intermetallic TiZn2 (space group Fd-3m), relaxed from the R32 structure
functional: PET-OMat-S (machine-learned potential)
E − E(P63/mmc): 0.82 meV atom⁻¹

Lu5Fe2In4 (space group Pbam)
functional: DFT (PBE)
a-axis length: 7.748 angstrom
cell parameter along the b axis: 17.80 angstrom
lattice constant c: 3.583 angstrom

KIn2CSb (space group P4mm), -1.5% (001) biaxial strain
functional: DFT (PBE)
remark: doubtful
average DOS within approximately ±0.2 eV of the Fermi level: 0.329 states/eV per atom

hafnium tungsten oxide (HfWO5) (space group Pm), +1.5% (100) biaxial strain
functional: DFT (PBE)
cell volume per atom: 14.3 A^3/atom

lanthanum gallium aluminum antimonide (LaGaAlSb3) (space group P3m1)
functional: DFT (PBEsol)
cell volume per atom: 33.7 A^3/atom

ScNbO4 (scandium orthoniobate) (space group P-4m2), under an applied pressure of 16 GPa
functional: MACE-MPA-0 (machine-learned potential)
cell volume per atom: 10.0 A^3/atom

tungsten molybdenum silicide (W2MoSi6) (space group C2/m)
functional: DFT (PBEsol)
enthalpy of formation: -0.44 eV/atom

ordered PbHf0.5Zr0.5O3 (space group P4/mmm), under an applied pressure of 16 GPa
functional: DFT (PBE)
cell volume per atom: 13.3 A^3/atom

Ti (titanium) (space group R-3m)
functional: DFT (PBEsol)
cell volume per atom: 16.7 A^3/atom
experiment: Ti (P63/mmc): volume 17.66 Å³/atom (diffraction)

vanadium tin selenide (VSnSe4) (space group P-3m1), ε_[11-20] = +0.75%, uniaxial
functional: DFT (LDA)
net magnetization: 0.19 μ_B/atom

ordered W0.5Mo0.5GeSi (space group Cm), +2% (001) biaxial strain
functional: AM05
calculated band gap: 0.00 eV

HfTaNi2 (space group P4/mmm)
functional: SevenNet-l3i5 (machine-learned potential)
cell volume per atom: 15.4 A^3/atom

platinum nickel silicide (PtNiSi2) (space group P4mm), uniaxially strained by +3% along [100], zero transverse strain
functional: rev-vdW-DF2
average DOS within approximately ±0.2 eV of the Fermi level: 0.274 states/eV per atom
mean Fermi speed: 5.590 10⁵ m/s
elastic strain energy: 7.233 meV atom⁻¹
longitudinal stress in uniaxial tension (+) or compression (−): 5.586 GPa

Nb4AsP3 (space group C2), +1.2% uniaxial strain along [010]
functional: PET-OMat-S (machine-learned potential)
elastic strain energy: 1.251 meV atom⁻¹
longitudinal stress in uniaxial tension (+) or compression (−): 2.078 GPa

VCoSi (space group F-43m)
functional: GW (G0W0@PBE)
calculated band gap: 0.87 eV

AlNbSb2Cl2 (space group P2/m), on the lattice of AlNbAs2Cl2
functional: PBE+D3(BJ)
average DOS within approximately ±0.2 eV of the Fermi level: 0.498 states/eV per atom